| Compound | Symmetry | System | Method | Remark | Result | lab value |
|---|---|---|---|---|---|---|
| trigonal CoO$_{2}$Se$_{2}$Sr$_{2}$Zn | P3m1 | - | optB88-vdW+U | not the ground state | largest atomic spin magnetic moment 2.540 Bohr magnetons | - |
| rhombohedral FeO$_{3}$Sc | R$\bar{3}$c | - | r2SCAN+SOC | - | largest atomic spin magnetic moment 4.158 Bohr magnetons; maximum absolute m$_{orb}$ over all atomic sites 0.012 Bohr magnetons | FeO3Sc (R3c): ordered moment = 3.71 μB (for Fe, roughly, at 5 K) |
| RbScMnCl6 | P312 | - | HSE06 hybrid DFT | - | largest atomic spin magnetic moment 4.628 Bohr magnetons | - |
| rhombohedral Cu$_{2}$InO$_{6}$Sb | R3 | - | DFT-LDA | - | largest atomic spin magnetic moment 0.001 Bohr magnetons | - |
| orthorhombic GaGeMn | Fmmm | - | vdW-DF-cx | doubtful: the result may owe much to the strain of another method's geometry | largest atomic spin magnetic moment 2.238 Bohr magnetons | GaGeMn (Cu2Sb type, P4/nmm): ordered moment = 1.66 μB (for Mn, M(I) site) |
| Pb3FeNb2O9 | P-3m1 | - | HSE06 hybrid DFT | - | largest atomic spin magnetic moment 3.710 Bohr magnetons | - |
| rhombohedral S$_{2}$V | R3m | uniaxial ε_[1$\bar{1}$00] = -3.6%, ε$_{⊥}$ = 0 | HISS | - | largest atomic spin magnetic moment 1.103 Bohr magnetons | - |
| MnTiF6 | Fm-3m | -2% uniaxial strain along [111] | DFT (PBEsol) | - | largest atomic spin magnetic moment 4.299 Bohr magnetons; E$_{strain}$ 0.786 meV atom⁻¹; uniaxial normal stress (compression negative) -0.805 GPa | - |